{"compound": "magnesium praseodymium iron carbide (Mg15Pr6Fe8C)", "space_group": "Fm-3m", "method": "DFT (PBE)", "lattice constant a [angstrom]": 13.65}
{"compound": "SnGeSi2O8", "space_group": "Imm2", "system": "-1.2% biaxial strain in the (100) plane", "method": "DFT (PBEsol)", "lattice constant a [angstrom]": 6.210, "b-axis lattice constant [angstrom]": 6.245, "unit cell dimension c [angstrom]": 5.692, "ρ_calc [g/cm3]": 5.650, "mean NN distance [angstrom]": 1.800, "shortest Ge nearest-neighbour distance [angstrom]": 1.877}
{"compound": "Mg2SnSe6S", "system": "two-dimensional crystal", "method": "DFT (PBE)", "lattice constant a [angstrom]": 6.988, "mean NN distance [angstrom]": 2.525, "vertical height h between the lowest and highest atoms [angstrom]": 3.791}
{"compound": "Co4B3", "space_group": "C2/c", "system": "+1% uniaxial strain along [100]", "method": "DFT (PBEsol)", "lattice constant a [angstrom]": 6.304, "b-axis lattice constant [angstrom]": 4.823, "unit cell dimension c [angstrom]": 7.554, "ρ_calc [g/cm3]": 7.905, "mean NN distance [angstrom]": 1.946, "shortest Co nearest-neighbour distance [angstrom]": 1.977}
{"compound": "indium aluminum gallium arsenide (In2AlGaAs4)", "space_group": "Pm", "system": "+1.5% biaxial strain in the (010) plane", "method": "DFT (PBE)", "lattice constant a [angstrom]": 6.999, "b-axis lattice constant [angstrom]": 4.163, "unit cell dimension c [angstrom]": 7.408, "ρ_calc [g/cm3]": 4.816, "mean NN distance [angstrom]": 2.548, "shortest In nearest-neighbour distance [angstrom]": 2.650}
{"compound": "silver yttrium oxide (AgYO2)", "space_group": "P63/mmc", "system": "-1% biaxial strain in the (11-20) plane", "method": "DFT (PBEsol)", "lattice constant a [angstrom]": 3.470, "unit cell dimension c [angstrom]": 12.12, "ρ_calc [g/cm3]": 5.955, "mean NN distance [angstrom]": 2.074, "shortest Y nearest-neighbour distance [angstrom]": 2.245, "longest Y bond length in the first coordination shell [angstrom]": 2.258}
{"compound": "B20 RuGe", "space_group": "P213", "system": "+2% biaxial strain in the (111) plane", "method": "DFT (PBE)", "lattice constant a [angstrom]": 4.935, "ρ_calc [g/cm3]": 9.603, "mean NN distance [angstrom]": 2.480, "shortest Ru nearest-neighbour distance [angstrom]": 2.450, "longest Ru bond length in the first coordination shell [angstrom]": 3.054, "relative change in the (111) interplanar spacing [%]": -1.138, "measured": "unstrained RuGe (cubic, P213): a = 4.85 Å"}
{"compound": "niobium tin sulfide (NbSnS4)", "system": "two-dimensional crystal", "method": "DFT (PBEsol)", "lattice constant a [angstrom]": 3.490, "b-axis lattice constant [angstrom]": 6.416, "mean NN distance [angstrom]": 2.485, "vertical height h between the lowest and highest atoms [angstrom]": 2.892}
{"compound": "CaH4ZnO4", "system": "sheet", "method": "DFT (PBE)", "lattice constant a [angstrom]": 3.432, "b-axis lattice constant [angstrom]": 5.912, "vertical height h between the lowest and highest atoms [angstrom]": 4.124, "shortest H nearest-neighbour distance [angstrom]": 0.968, "longest H bond length in the first coordination shell [angstrom]": 0.969}
{"compound": "collapsed tetragonal CaFe2As2", "method": "DFT (PBEsol)", "lattice constant a [angstrom]": 3.930, "unit cell dimension c [angstrom]": 10.19, "ρ_calc [g/cm3]": 6.364, "mean NN distance [angstrom]": 2.445, "measured": "a = 3.887, c = 11.758 Å (tetragonal ThCr2Si2-type, 300 K, diffraction)"}
{"compound": "molybdenum cobalt nickel silicide (Mo2Co2NiSi4)", "space_group": "P3m1", "method": "DFT (PBEsol)", "lattice constant a [angstrom]": 3.746, "unit cell dimension c [angstrom]": 9.959, "ρ_calc [g/cm3]": 6.596, "mean NN distance [angstrom]": 2.314, "shortest Si nearest-neighbour distance [angstrom]": 2.277, "longest Si bond length in the first coordination shell [angstrom]": 2.791}
{"compound": "intermetallic TaMoCo3Ni3", "space_group": "Pm", "system": "-1.5% biaxial strain in the (001) plane", "method": "DFT (PBE)", "lattice constant a [angstrom]": 5.017, "b-axis lattice constant [angstrom]": 4.094, "unit cell dimension c [angstrom]": 5.168, "ρ_calc [g/cm3]": 11.19, "mean NN distance [angstrom]": 2.472, "shortest Mo nearest-neighbour distance [angstrom]": 2.500}
{"compound": "tin silicide (SnSi7)", "space_group": "P3m1", "method": "r2SCAN meta-GGA", "lattice constant a [angstrom]": 3.930, "unit cell dimension c [angstrom]": 12.99, "ρ_calc [g/cm3]": 3.014, "mean NN distance [angstrom]": 2.383, "shortest Si nearest-neighbour distance [angstrom]": 2.354, "longest Si bond length in the first coordination shell [angstrom]": 2.587}
{"compound": "YNbO4", "space_group": "P21/c", "system": "+2.4% biaxial strain in the (001) plane", "method": "r2SCAN meta-GGA", "lattice constant a [angstrom]": 5.976, "b-axis lattice constant [angstrom]": 5.089, "unit cell dimension c [angstrom]": 5.705, "ρ_calc [g/cm3]": 5.042, "mean NN distance [angstrom]": 2.018, "shortest Y nearest-neighbour distance [angstrom]": 2.230, "measured": "unstrained YNbO4 (β-fergusonite, C2/c): density = 5.57 g/cm³ (calculated from cell)"}
{"compound": "HgZnSSe", "space_group": "R3m", "method": "DFT (PBEsol)", "lattice constant a [angstrom]": 4.069, "unit cell dimension c [angstrom]": 19.96, "ρ_calc [g/cm3]": 6.560, "mean NN distance [angstrom]": 2.404, "shortest Se nearest-neighbour distance [angstrom]": 2.470, "longest Se bond length in the first coordination shell [angstrom]": 2.632}
{"compound": "intermetallic Na3Bi2", "space_group": "C2/c", "system": "+1.2% uniaxial strain along [100]", "method": "DFT (PBEsol)", "lattice constant a [angstrom]": 8.593, "b-axis lattice constant [angstrom]": 8.810, "unit cell dimension c [angstrom]": 8.131, "ρ_calc [g/cm3]": 5.393, "mean NN distance [angstrom]": 3.184, "shortest Na nearest-neighbour distance [angstrom]": 3.234}
{"compound": "RbNa2Fe2F7", "space_group": "I4/mmm", "method": "PBE+U", "lattice constant a [angstrom]": 4.235, "unit cell dimension c [angstrom]": 19.80}
{"compound": "CsAuSe", "space_group": "Cmcm", "method": "DFT (PBE)", "lattice constant a [angstrom]": 7.357, "b-axis lattice constant [angstrom]": 8.777, "unit cell dimension c [angstrom]": 7.347, "ρ_calc [g/cm3]": 5.724, "mean NN distance [angstrom]": 2.864, "shortest Se nearest-neighbour distance [angstrom]": 2.453, "measured": "a = 7.165, b = 8.625, c = 6.862 Å (diffraction, on the paper's own axes)"}
{"compound": "In2PAs", "space_group": "P3m1", "system": "+2% biaxial strain in the (0001) plane", "method": "r2SCAN meta-GGA", "lattice constant a [angstrom]": 4.332, "unit cell dimension c [angstrom]": 20.57, "ρ_calc [g/cm3]": 4.999, "mean NN distance [angstrom]": 2.600, "shortest In nearest-neighbour distance [angstrom]": 2.563, "longest In bond length in the first coordination shell [angstrom]": 2.650}
{"compound": "B6N5P", "space_group": "R32", "method": "rev-vdW-DF2", "lattice constant a [angstrom]": 4.573, "unit cell dimension c [angstrom]": 20.47, "ρ_calc [g/cm3]": 2.229, "mean NN distance [angstrom]": 1.501, "shortest B nearest-neighbour distance [angstrom]": 1.425, "longest B bond length in the first coordination shell [angstrom]": 1.525}
{"compound": "Hf2SnPtS8", "space_group": "P2/m", "system": "-2.4% uniaxial strain along [100]", "method": "PBE+D3(BJ)", "lattice constant a [angstrom]": 6.084, "b-axis lattice constant [angstrom]": 3.624, "unit cell dimension c [angstrom]": 11.27, "ρ_calc [g/cm3]": 6.195, "mean NN distance [angstrom]": 2.467, "shortest Hf nearest-neighbour distance [angstrom]": 2.508}
{"compound": "TaMo3S6Se2", "space_group": "Pm", "system": "+2% biaxial strain in the (001) plane", "method": "PBE+D3(BJ)", "lattice constant a [angstrom]": 5.692, "b-axis lattice constant [angstrom]": 3.286, "unit cell dimension c [angstrom]": 12.08, "ρ_calc [g/cm3]": 6.019, "mean NN distance [angstrom]": 2.445, "shortest Ta nearest-neighbour distance [angstrom]": 2.444}
{"compound": "scandium lutetium oxide (ScLuO3)", "space_group": "P3m1", "system": "+1.6% biaxial strain in the (0001) plane", "method": "DFT (PBEsol)", "lattice constant a [angstrom]": 3.508, "unit cell dimension c [angstrom]": 5.488, "ρ_calc [g/cm3]": 7.606, "mean NN distance [angstrom]": 2.149, "shortest O nearest-neighbour distance [angstrom]": 2.071, "longest O bond length in the first coordination shell [angstrom]": 2.819}
{"compound": "Ga7P4Sb3", "space_group": "Cm", "system": "-1.5% biaxial strain in the (001) plane", "method": "DFT (PBE)", "lattice constant a [angstrom]": 13.42, "b-axis lattice constant [angstrom]": 4.047, "unit cell dimension c [angstrom]": 12.39, "ρ_calc [g/cm3]": 4.849, "mean NN distance [angstrom]": 2.432, "shortest Sb nearest-neighbour distance [angstrom]": 2.595}
{"compound": "Ga3Al2N5", "space_group": "I-4m2", "system": "+0.5% uniaxial strain along [001]", "method": "DFT (PBE)", "lattice constant a [angstrom]": 3.172, "unit cell dimension c [angstrom]": 22.51, "ρ_calc [g/cm3]": 4.884, "mean NN distance [angstrom]": 1.938, "shortest N nearest-neighbour distance [angstrom]": 1.911, "longest N bond length in the first coordination shell [angstrom]": 1.970}
{"compound": "Ge3SiO8", "space_group": "P2", "method": "DFT (PBE)", "lattice constant a [angstrom]": 4.313, "b-axis lattice constant [angstrom]": 5.335, "unit cell dimension c [angstrom]": 4.770, "ρ_calc [g/cm3]": 5.657, "mean NN distance [angstrom]": 1.847, "conventional-cell β [degrees]": 90.66}
{"compound": "wolframite InTaO4", "space_group": "P2/c", "method": "DFT (PBE)", "lattice constant a [angstrom]": 4.887, "b-axis lattice constant [angstrom]": 5.881, "unit cell dimension c [angstrom]": 5.226, "ρ_calc [g/cm3]": 7.957, "mean NN distance [angstrom]": 1.982, "conventional-cell β [degrees]": 91.35, "measured": "a = 4.832 Å (powder XRD, on the paper's own axes)"}
{"compound": "NbWAsP3", "space_group": "Cm", "system": "at 4 GPa", "method": "DFT (PBEsol)", "lattice constant a [angstrom]": 8.741, "b-axis lattice constant [angstrom]": 3.189, "unit cell dimension c [angstrom]": 7.503, "ρ_calc [g/cm3]": 8.100, "mean NN distance [angstrom]": 2.423, "shortest W nearest-neighbour distance [angstrom]": 2.460}
{"compound": "barium hafnium ruthenium oxide (Ba2HfRuO6)", "space_group": "P4/mmm", "method": "r2SCAN meta-GGA", "remark": "not the ground state", "lattice constant a [angstrom]": 4.095, "unit cell dimension c [angstrom]": 8.181, "ρ_calc [g/cm3]": 7.869, "mean NN distance [angstrom]": 2.196, "shortest Ba nearest-neighbour distance [angstrom]": 2.851, "longest Ba bond length in the first coordination shell [angstrom]": 2.938}
{"compound": "intermetallic TiMo7", "space_group": "C2/m", "method": "DFT-LDA", "lattice constant a [angstrom]": 5.396, "b-axis lattice constant [angstrom]": 8.799, "unit cell dimension c [angstrom]": 5.372, "ρ_calc [g/cm3]": 9.937, "mean NN distance [angstrom]": 2.677, "conventional-cell β [degrees]": 109.5}
{"compound": "monoclinic InSe", "space_group": "C2/m", "system": "+2.25% uniaxial strain along [010]", "method": "PBE+D3(BJ)", "lattice constant a [angstrom]": 11.87, "b-axis lattice constant [angstrom]": 4.233, "unit cell dimension c [angstrom]": 4.416, "ρ_calc [g/cm3]": 6.187, "mean NN distance [angstrom]": 2.683, "shortest Se nearest-neighbour distance [angstrom]": 2.683, "measured": "unstrained InSe (phase not stated): density = 5.55 g/cm³"}
{"compound": "TlMnGe2O6", "space_group": "C2/c", "method": "PBE+U", "lattice constant a [angstrom]": 11.28, "b-axis lattice constant [angstrom]": 9.331, "unit cell dimension c [angstrom]": 5.472, "conventional-cell β [degrees]": 106.7}